DFT results

At the DFT-PBEsol level, Sc3NiCu2 (space group Cmmm) shows a volume of 16.1 Å³/atom.

According to r2SCAN+D3(BJ)-ATM, Hf2ZrS2Se2Te2 (space group C2/m) has a volume of 27.1 Å³/atom.

According to DFT-r2SCAN, Sn6S2Se3Te (space group P2/m) has a volume of 27.0 Å³/atom.

At the DFT-r2SCAN level, ordered Sr0.5Ca0.5ZnCl4 (space group I-4) (under +1.8% shear between [001] and [110]) shows a lowest optical phonon frequency at Γ (imaginary shown as negative) of 63.88 cm⁻¹, a mean electronic dielectric constant ε∞ of 3.071 and a n∞ (orientational average) of 1.752.

According to DFT-HSE06, Ga2BiAs (space group P-4m2) has a calculated energy gap of 0.00 eV.

At the N12 level, Re2MoS5Te (space group P3m1) shows a calculated energy gap of 0.00 eV.

According to DFT-PBEsol, barium orthogermanate (space group I4/mmm) (remark: without LO-TO splitting) has a top zone-centre optical mode of 520 cm⁻¹.

According to DFT-HSE06, Cs2SnI3Br (space group I4mm) has a calculated energy gap of 1.37 eV.

According to MACE-MPA-0 (machine-learned potential), KNaLiP (space group R3m) has a Hill shear modulus of 11.85 GPa, an E_Hill of 29.69 GPa, a C11 of 59.23 GPa, a C12 of 18.84 GPa, a C13 of 10.47 GPa and a C33 of 17.57 GPa.

Experimentally, MgAl2S4 (Pnma) has a band gap of 4.14 eV (single crystal, 300 K, optical energy gap). According to rev-vdW-DF2, magnesium thioaluminate (space group R-3m) has a calculated energy gap of 2.01 eV.

At the DFT-r2SCAN level, Y2SnSe4 (space group C2/m) (remark: doubtful) shows a CBM effective mass of 0.37 m_0.

In experiments on B (phase not stated), the band gap is 1.55 eV (298 K). At the DFT (LDA) level, alpha-rhombohedral boron shows a calculated energy gap of 1.37 eV.

At the DFT-r2SCAN level, Y2CuAu (space group Fm-3m) (remark: without LO-TO splitting) shows a top zone-centre optical mode of 165 cm⁻¹.

At the EAM (force field) level, Ag5Al (space group P4/mmm) (at 6 GPa) shows a volume of 16.1 Å³/atom.

At the r2SCAN+rVV10 level, L12 PtCu3 shows an average DOS within approximately ±0.2 eV of the Fermi level of 0.451 states/eV per atom and an average Fermi velocity of 5.933 10⁵ m/s.

According to DFT-PBEsol, Na2HfI6 (space group R-3) has a calculated energy gap of 2.10 eV.

At the DFT-r2SCAN level, KBiO2 (space group C2/c) (remark: without LO-TO splitting) shows a top zone-centre optical mode of 538 cm⁻¹.

At the DFT-r2SCAN level, Ba2Cu (space group I4/mmm) shows a formation energy of 0.04 eV/atom.

At the DFT-r2SCAN level, YRuO3 (space group Pnma) shows a lowest optical phonon frequency at Γ (imaginary shown as negative) of 94.57 cm⁻¹.

According to DFT-PBEsol, LaPt2Zn3 (space group P6/mmm) (on the lattice of SrPt2Zn3) has an intrinsic resistivity at 300 K of 14.7 uOhm cm.

According to RPA@r2SCAN, ZnHfN2 (space group P3m1) has a formation energy of -1.10 eV/atom.

At the PET-OMat-S+D3(BJ) (machine-learned potential) level, Na2CaO2 (space group P-3m1) shows a volume of 13.5 Å³/atom.

According to DFT-PBEsol, Ga7AlAs7Bi (space group R3m) has a bulk modulus B of 64 GPa.

At the DFT-HSE06 level, In2Ga3BP6 (space group Pmm2) shows a calculated energy gap of 1.09 eV.